DFT results

DFT (r2SCAN) predicts that Cd2Hg2SSeTe2 (space group Pmm2) has a volume of 31.3 Å³/atom.
DFT-PBE predicts that monoclinic Ge6 S1 Se2 Te3 (space group C2) (-0.5% biaxial strain in the (001) plane) has a volume of 25.3 Å³/atom.
DFT-PBEsol predicts that hexagonal C1 O2 (space group P6$_2$22) has a volume of 8.1 Å³/atom. As measured, C1 O2 (Pa-3) has a volume of 14.82 Å³/atom (150 K, diffraction).
DFT (LDA) gives rock-salt PbSe (space group Fm-3m) (-0.8% uniaxial strain along [110]) a volume of 27.0 Å³/atom. When unstrained PbSe (Fm-3m) is measured, the volume is 28.45 Å³/atom (120 K, diffraction).
MACE-MPA-0 (machine-learned potential) gives GaAlNAs (space group R3m) a volume of 16.8 Å³/atom.
DFT-PBEsol gives TiSi2C3 (space group P3m1) (-2.25% biaxial strain in the (0001) plane) a volume of 10.8 Å³/atom.
DFT (r2SCAN) predicts that tetragonal Mg1 O3 Ti1 (space group P4mm) (at 10 GPa) has a volume of 11.1 Å³/atom. Measurements on Mg1 O3 Ti1 (R-3) at ambient pressure find a volume of 10.25 Å³/atom (diffraction).
PBE+D3(BJ) predicts that hexagonal As2 Cl2 Nb1 Sb1 (space group P$\bar{6}$m2) has a volume of 20.8 Å³/atom.
DFT-PBEsol predicts that rhombohedral Ba2 S1 Te1 (space group R$\bar{3}$m) (+0.75% biaxial strain in the (0001) plane) has a volume of 36.8 Å³/atom.
DFT (LDA) gives wurtzite AlN (space group P63mc) (-0.8% biaxial strain in the (10-10) plane) a volume of 10.0 Å³/atom. When unstrained AlN (P63mc) is measured, the volume is 10.43 Å³/atom (diffraction).
DFT-PBEsol gives trigonal Co2 Ru1 Si6 (space group P$\bar{3}$m1) (-1% biaxial strain in the (11-20) plane) a volume of 13.1 Å³/atom.
DFT (LDA) predicts that orthorhombic Ba1 O6 Sr1 Zr2 (space group Amm2) (-0.5% biaxial strain in the (001) plane) has a volume of 14.0 Å³/atom.
RPBE predicts that K2TaNbO6 (space group R3m) has a volume of 13.6 Å³/atom.
DFT-PBEsol gives InGaAl2N4 (space group Pmm2) a volume of 11.8 Å³/atom.
DFT-PBE gives tetragonal Cu1 Ni3 (space group I4/mmm) (-1.5% uniaxial strain along [110]) a volume of 11.1 Å³/atom.
rev-vdW-DF2 gives SnGeSeTe (space group Pmn21) (+1.5% biaxial strain in the (010) plane) a volume of 28.4 Å³/atom.